Pb2HoAl3O8 (Pn-3m): theory against experiment

Volume: calculated: DFT-r2SCAN 14.97 Å³/atom | experiment: 14.91 Å³/atom (diffraction)